DFT results

With PBE+D3(BJ), we obtain for lithium lead nitride (Li₄PbN₂) (I4₁/amd, no. 141) (remark: doubtful: the gap is so narrow that the bands may be inverted) a directionally averaged hole effective mass (harmonic mean) of 0.800 m₀.

Calculations on Sb16Te3 (R-3m) (+1% biaxial strain in the (0001) plane) with DFT (LDA) yield a DOS within ~0.4 eV of EF of 0.214 states/eV per atom.

With DFT (r2SCAN), we obtain for Si11C (Cm) (+1.5% shear strain between [010] and [001]) a DOS within ~0.4 eV of EF of 0.057 states/eV per atom, an E_strain of 0.845 meV/atom and a shear stress σs of 0.988 GPa.

Calculations on intermetallic TiRuIrAl (P4mm, no. 99) (+1.5% uniaxial strain along [001]) with DFT (r2SCAN) yield an E_strain of 3.236 meV/atom and a uniaxial normal stress (compression negative) of 5.119 GPa.

With hybrid DFT (HSE06), we obtain for olivine LiMnPO₄ a computed bandgap energy of 4.79 eV.

With PBE+D3, we obtain for KAu2BN2 (I4/mmm) a DOS within ~0.2 eV of EF of 0.364 states/eV per atom.

Calculations on B1 K1 Li2 N2 (I4/mmm, no. 139) (+1.5% biaxial strain in the (110) plane, other dimensions held) with GW (G₀W₀@PBE) yield a computed minimum direct band gap of 5.676 eV.

With DFT-PBEsol, we obtain for lanthanum cadmium indium carbide (La₆CdInC₂) (P4/mmm, no. 123) (+2.4% biaxial strain in the (110) plane) a volume per atom of 28.3 Å³ per atom.

In experiments on unstrained Si (4-layer polytype, P63/mmc), the band gap is 1.2 eV (optical transmission). With GW (G₀W₀@PBE), we obtain for hexagonal diamond Si (P63/mmc) (+0.5% uniaxial strain along [1-100]) a computed bandgap energy of 0.89 eV.

Calculations on magnesium zinc oxide (MgZnO₂) (C2/m, no. 12) with r²SCAN+D3(BJ) yield a volume per atom of 9.4 Å³ per atom.

Calculations on iridium cobalt nickel silicide (IrCoNiSi₆) (I4mm, no. 107) (+1.5% biaxial strain in the (001) plane) with AM05 yield a DOS within ~0.2 eV of EF of 0.287 states/eV per atom.

Calculations on Mo6 S8 Sb1 (R3̄, no. 148) (+1.5% biaxial strain in the (0001) plane) with CHGNet 0.3.0 (machine-learned potential) yield an E_strain of 1.162 meV/atom and an average in-plane stress (tensile positive) of 0.606 GPa.

With DFT-PBE, we obtain for MgZn3O4 (P3m1) (+1.2% biaxial strain in the (0001) plane) a volume per atom of 12.5 Å³ per atom.

With PBE+rVV10L, we obtain for Ge1 Se2 Sn1 (Pmc2₁, no. 26) (remark: doubtful: it includes the strain energy of another functional's geometry) a ΔHf of -0.35 eV/atom.

Calculations on CaMgPt6O8 (Pm-3) with MACE-MPA-0 (machine-learned potential) yield a bulk modulus B0 of 179 GPa.

With SevenNet-0 (machine-learned potential), we obtain for Ba3 Cu3 Ge2 Si1 (R32, no. 155) (remark: without LO-TO splitting) a highest-frequency Γ mode without LO–TO splitting of 219 cm-1.

Calculations on potassium lanthanum tin oxide (KLaSn₂O₆) (Amm2, no. 38) (on the lattice of KLaTi2O6) with DFT-PBEsol yield a nearest-neighbor distance averaged over all atoms of 2.091 Å and a mean bond length between the Sn site and its 6 nearest neighbours of 1.959 Å.

With SevenNet-0 (machine-learned potential), we obtain for a sheet of TaSTe (+2% biaxial strain in its plane) a wavenumber of the lowest-lying optical phonon at the Brillouin zone centre (negative if imaginary) of 76.34 cm-1.

With DFT-PBE, we obtain for cubic PbTiO₃ (Pm3̄m, no. 221) (started as Pmmm) (remark: doubtful: it includes the strain energy of another functional's geometry) a structural energy difference relative to the P4mm form of 28.50 meV/atom.

Calculations on C1 Fe1 Mn2 Sn1 (P4/mmm, no. 123) (at 8 GPa) with SevenNet-0 (machine-learned potential) yield a volume per atom of 11.4 Å³ per atom.

With DFT-PBEsol, we obtain for copper aluminum chromium sulfide (CuAlCr₄S₈) (F4̄3m, no. 216) (at 8 GPa) a computed bandgap energy of 0.00 eV.

Calculations on intermetallic W₇Mo (P4̄m2, no. 115) (+0.8% uniaxial strain along [001]) with DFT-PBE yield an average Poisson strain of -0.157 %.

With DFT-PBEsol, we obtain for GaAlP2 (R3m) (-1.5% biaxial strain in the (0001) plane) a volume per atom of 20.4 Å³ per atom.

Calculations on Al3P2As (P3m1) with HSE06@PBE yield a computed bandgap energy of 2.03 eV.

Calculations on a 2D form of Ge1 Mg1 O4 Sn2 with DFT (r2SCAN) yield a computed bandgap energy of 2.83 eV.

Calculations on L12 Fe3Ga (Pm-3m) (+3% uniaxial strain along [001], other dimensions held) with DFT-PBEsol (remark: doubtful) yield an electron spin polarization in an energy window around EF of -44.48 %.

With DFT (r2SCAN), we obtain for olivine Mg₂SiO₄ a directionally averaged hole effective mass (harmonic mean) of 2.144 m₀.

Calculations on intermetallic Cu₃Al (P3̄m1, no. 164) with DFT-PBE yield a volumetric mass density of 7.035 g/cm^3, a nearest-neighbor distance averaged over all atoms of 2.574 Å, a lattice parameter a of 2.679 Å, a c of 8.263 Å and a mean bond length between the Cu site and its 12 nearest neighbours of 2.628 Å.

With DFT-PBEsol, we obtain for magnesium titanium oxide (Mg₂TiO₄) (Fd3̄m, no. 227) (on the lattice of Mg2SiO4) a directionally averaged hole effective mass (harmonic mean) of 1.832 m₀.

With DFT-PBEsol, we obtain for wolframite-type ScNbO₄ a static εr of 26.3.

With DFT-PBE, we obtain for a 2D form of Sb2 Se1 Te2 (+3% biaxial strain in its plane) a computed bandgap energy of 0.55 eV.

With DFT-PBEsol, we obtain for As5 In6 P1 (P3m1, no. 156) (remark: without LO-TO splitting) a highest-frequency Γ mode without LO–TO splitting of 306 cm-1.